anatase TiO2 (I41/amd), -0.5% uniaxial strain along [100] by HSE06+BSE -> median energy of the optical transitions 5.894 eV
AlRh<sub>2</sub>Fe (P4/mmm) by GGA-PBEsol -> bulk modulus 218 GPa
Ge<sub>6</sub>SiC (P3m1) by PET-OMat-S (machine-learned potential) -> volume 20.4 Å³ per atom
C4H16B5NO11 (P1), +1.5% biaxial strain in the (001) plane, other dimensions held by r2SCAN+rVV10 (remark: doubtful: the cell isn't fully relaxed) -> mean in-plane stress, positive in tension 0.656 GPa
ZnSrOTe (P6<sub>3</sub>mc) by GGA-PBEsol (remark: without LO-TO splitting) -> highest zone-center phonon 568 cm⁻¹
OsPbF<sub>6</sub> (R-3m) by LDA -> magnetic moment 0.25 μB per atom
CrTiZr<sub>2</sub>S<sub>8</sub> (P-3m1) by r2SCAN+rVV10 -> volume 20.6 Å³ per atom
Na<sub>2</sub>CsSb (R-3m) by HSEsol -> electron effective mass 0.14 electron masses
Ga<sub>2</sub>In<sub>3</sub>P<sub>5</sub> (R-3m) by r²SCAN -> formation energy -0.05 eV per atom
C<sub>10</sub>H<sub>6</sub>O<sub>6</sub> (C2/c), at 1.5 GPa by r2SCAN+D3(BJ) -> lattice constant a 12.52 Å, lattice constant b 6.482 Å, lattice constant c 9.894 Å, density 1.856 g/cm³, mean distance to the nearest neighbour 1.172 Å, shortest distance from O to its first shell of neighbours 1.013 Å; vs experiment: C10H6O6 (C2/c): a = 13.226, b = 6.747, c = 10.358 Å (296 K, X-ray diffraction, on the paper's own axes)
Pb2Zn3S4Se (R3m) by HSE -> calculated band gap 0.59 eV
Zn<sub>2</sub>PbSrCl<sub>8</sub> (I-4) by TASK -> onset of strong absorption (10 per μm) 6.067 eV, reflectance at 589 nm 7.803 %, refractive index at 589 nm 1.775, extinction coefficient at 589 nm 0.000, refractive index at 193 nm 2.474, extinction coefficient at 193 nm 0.679
Sn<sub>4</sub>CoAuPd<sub>2</sub> (P-3m1) by MACE-MPA-0 (machine-learned potential) -> formation energy -0.30 eV per atom
PbGeTe<sub>6</sub> (P4/mmm), +2.4% biaxial strain in the (110) plane, other dimensions held by GGA-PBEsol -> calculated band gap 0.00 eV
RhCoNaF<sub>6</sub> (P312) by PBEsol+U -> magnetic moment 0.33 μB per atom
NiMgAs (F-43m) by WC -> volume 15.7 Å³ per atom
rhombohedral Se (R-3), at 3 GPa by r2SCAN+D3(BJ) -> volume 23.8 Å³ per atom; vs experiment: Se (R-3) at ambient pressure: volume 27.51 Å³/atom (diffraction)
VSe2 (R3m), at 0.5 GPa by rev-vdW-DF2 -> volume 19.6 Å³ per atom
PAt<sub>3</sub> (R-3), -0.75% biaxial strain in the (0001) plane by TASK -> calculated smallest direct gap 1.825 eV
WCuS<sub>4</sub> (P2/c), at 6 GPa by PBEsol+DMFT -> largest lasting moment of a d shell in the paramagnet 0.026 μB, largest instantaneous moment of a d shell 0.515 μB, mass enhancement of the quasiparticles 1.010
Ta<sub>5</sub>Se<sub>4</sub> (I4/m) by CHGNet 0.3.0 (machine-learned potential) -> volume 19.6 Å³ per atom
PbFe<sub>2</sub>La (P6<sub>3</sub>/mmc) by LDA (remark: without LO-TO splitting) -> highest zone-center phonon 240 cm⁻¹
MnNd<sub>2</sub>O<sub>4</sub> (I4/mmm) by PBEsol+U -> calculated band gap 0.00 eV
Al<sub>5</sub>NbTi<sub>6</sub> (P2/m) by GGA-PBEsol -> volume 16.0 Å³ per atom
cotunnite HfO2 (Pnma), +3% biaxial strain in the (001) plane, other dimensions held by r²SCAN -> electron effective mass 1.12 electron masses
Bi<sub>4</sub>TiZrRb<sub>4</sub> (I222) by HSE -> bulk modulus 15 GPa
C<sub>18</sub>H<sub>8</sub>Se<sub>4</sub> (P2<sub>1</sub>/c) by r2SCAN+D3(BJ) -> volume 12.6 Å³ per atom
Pt<sub>3</sub>TaSe<sub>8</sub> (C2/m), at 2 GPa by r2SCAN+D3(BJ) -> lattice constant a 22.52 Å, lattice constant b 3.664 Å, lattice constant c 6.356 Å, density 9.226 g/cm³, mean distance to the nearest neighbour 2.520 Å, shortest distance from Se to its first shell of neighbours 2.488 Å
AgGdOSe (P4/nmm), on the lattice of LaAgOSe by GGA-PBEsol -> mean distance to the nearest neighbour 2.538 Å, mean distance from the Gd site to its 4 nearest neighbours 2.309 Å
InCo<sub>2</sub> (P6<sub>3</sub>/mmc) by OFR2 -> magnetic moment 0.87 μB per atom
Re<sub>2</sub>Y<sub>2</sub>CSi<sub>2</sub> (C2/m), at 12 GPa by vdW-DF3-opt2 -> density of states within about 0.2 eV of the Fermi level 0.517 states/eV per atom
Ge4SSe2Te (P2/m), at 3 GPa by SevenNet-l3i5 (machine-learned potential) -> volume 22.1 Å³ per atom